C5H12N2O3 (P2/c): calculated and measured properties

### Volume
| source | value | notes |
|---|---|---|
| r²SCAN+rVV10 | 8.03 Å³/atom | calculated |
| lab | 8.53 Å³/atom | 100 K, diffraction |